Calculated properties

Sb4SeS3I4 [Pm]; PET-MAD-S 1.6+D3(BJ) (machine-learned potential); volume per atom: 30.5 Å^3/atom
TiTaSi4 [Amm2]; DFT-PBEsol; volume per atom: 14.2 Å^3/atom
A-type scandium oxide; DFT-PBE; volume per atom: 11.2 Å^3/atom [experimental value: Sc2O3 (Ia-3): volume 11.80 Å³/atom (diffraction)]
NaH [Fm-3m]; PET-MAD-S 1.6+D3(BJ) (machine-learned potential); volume per atom: 13.1 Å^3/atom [experimental value: volume 14.53 Å³/atom (diffraction)]
IrPtSi2 [P2_1/m]; PET-OMAD-S (machine-learned potential); volume per atom: 14.5 Å^3/atom
indium monotelluride [P6_3/mmc]; MACE-MPA-0+D3(BJ) (machine-learned potential); volume per atom: 35.3 Å^3/atom [experimental value: InTe (Fm-3m): volume 29.22 Å³/atom (diffraction)]
zinc-blende AlP [F-43m]; vdW-DF-C09; volume per atom: 20.9 Å^3/atom
W3Mo2Ru [Amm2]; DFT-PBEsol; volume per atom: 15.3 Å^3/atom
ordered ScAl0.5Ga0.5O3 [Cm]; DFT-PBEsol; volume per atom: 11.5 Å^3/atom
chalcopyrite magnesium silicon arsenide; DFT-PBEsol; volume per atom: 23.3 Å^3/atom
PdCoO2 delafossite; PET-MAD-S 1.6 (machine-learned potential); volume per atom: 10.2 Å^3/atom
As [Cmce]; DFT (LDA); volume per atom: 21.8 Å^3/atom [experimental value: volume 22.43 Å³/atom (diffraction)]
In4GaAlP6 [Pm]; DFT-PBE; volume per atom: 24.4 Å^3/atom
CsScBrCl2 [P4/mmm]; DFT-PBEsol; volume per atom: 27.6 Å^3/atom
Ni2PAsS2 [P2_1]; DFT-PBE; volume per atom: 14.9 Å^3/atom
SnSi4C3Ge2 [R3m]; SevenNet-l3i5 (machine-learned potential) (remark: doubtful: it relaxed to a cell whose proportions differ from the given one's by over 8%); volume per atom: 15.5 Å^3/atom